DFT results

| crystal | symmetry | case | method | remark | result | measured |
|---|---|---|---|---|---|---|
| orthorhombic LuFeO3 | Pnma | - | r²SCAN | - | volume 11 Å³/atom | volume = 10.94 Å³/atom (diffraction) |
| hafnium tin carbide MAX phase | - | - | LAK | - | lattice constant a 3.367 Å; lattice constant c 14.523 Å | a = 3.32, c = 14.388 Å |
| rhombohedral CrSc₃O₆ | R3̄ | - | GGA-PBE | without LO-TO splitting | highest zone-center phonon 660 cm-1 | - |
| hcp cobalt metal | P6₃/mmc | - | LAK | - | spin moment of Co 2.07 μB | ordered moment = 1.72 μB (for Co, 0 K, neutron diffraction) |
| blue vitriol (CuSO₄·5H₂O) | - | - | PBE+D3 | - | lattice constant a 5.964 Å; lattice constant b 6.004 Å; lattice constant c 10.866 Å; cell angle α 77.79 degrees; cell angle β 82.43 degrees; cell angle γ 73.32 degrees | a = 5.968, b = 6.096, c = 10.637 Å (single crystal, 100 K, single-crystal X-ray diffraction, on the paper's own axes) |
| pyrite-type zinc disulfide | - | r²SCAN-relaxed geometry | DD-RSH-CAM with spin-orbit coupling | - | calculated band gap 2.8 eV | band gap = 2.7 eV |
| tetragonal Hg₆Cs₂S₇ | P4₂nm | - | r²SCAN | - | cohesive energy 2.19 eV per atom | - |
| Na2In2GeS6 | Cc | - | HSE | - | volume 26 Å³/atom | volume = 25.07 Å³/atom (293 K, diffraction) |
| tetragonal caesium superoxide | - | - | r2SCAN0 | in its own antiferromagnetic order | magnetic moment 0.0 μB/atom | - |
| cubic strontium metagermanate | Pm3̄m | - | HSEsol | - | lattice constant a 3.764 Å | - |
| TlPbI3 | Cmcm | - | HSEsol | - | calculated band gap 2.7 eV | band gap = 2.25 eV (single crystal) |
| Ag7AsS6 | P213 | - | rVV10 | - | volume 21 Å³/atom | volume = 20.52 Å³/atom (diffraction) |
| minium (trilead tetraoxide) | - | - | r2SCAN0 | - | volume 18 Å³/atom | volume = 18.20 Å³/atom (293 K, diffraction) |
| FeB-type titanium monosilicide | - | - | GGA-PBEsol | - | lattice constant a 6.458 Å; lattice constant b 3.619 Å; lattice constant c 4.967 Å | a = 6.55, b = 3.64, c = 4.99 Å (published cell of synthetic TiSi, on the paper's own axes) |
| hexagonal titanium aluminium carbide 312 | P6₃/mmc | - | r2SCANh | - | bulk modulus 176 GPa | bulk modulus = 165 GPa (sound velocities) |
| Na3Li(SO4)2·6H2O | R3c | - | r2SCAN+rVV10 | - | lattice constant a 8.307 Å; lattice constant c 29.801 Å | a = 8.44, c = 30.19 Å |
| monoclinic potassium ytterbium double tungstate | - | - | r2SCAN+D4 | without LO-TO splitting | highest zone-center phonon 939 cm-1 | - |
| hexagonal Mo₃Ni₂O₈ | P6₃mc | - | PBE+U | - | volume 11 Å³/atom | - |
| zinc blende ZnS | F4̄3m | - | r2SCAN0 | of the electrons alone, at long wavelengths | refractive index 2.21; birefringence 0.000 | refractive index = 2.36 (cubic, polycrystal, at 600 nm, CVD, hot isostatically pressed, multispectral grade); ZnS (wurtzite, P63mc): size of the birefringence = 0.004 (single crystal, at 1400 nm) |
| orthorhombic cerium tritelluride | Cmcm | - | BEEF-vdW | in its own antiferromagnetic order | magnetic moment 0.0 μB/atom | - |
| pyrochlore Os₂KO₆ | - | - | vdW-DF2 | - | volume 15 Å³/atom | volume = 14.25 Å³/atom (diffraction) |
| TlInP2Se6 | P-1 | - | GGA-PBEsol | - | lattice constant a 6.433 Å; lattice constant b 7.583 Å; lattice constant c 12.056 Å; cell angle α 100.69 degrees; cell angle β 93.68 degrees; cell angle γ 113.30 degrees | - |
| LaSbS2Br2 | P21/c | on the r2SCAN+rVV10 structure | HISS | - | calculated band gap 3.4 eV | - |
| cubic SnCoTi | F4̄3m | - | optB88-vdW | - | spin moment of Ti 0.26 μB; spin moment of Co 0.32 μB | - |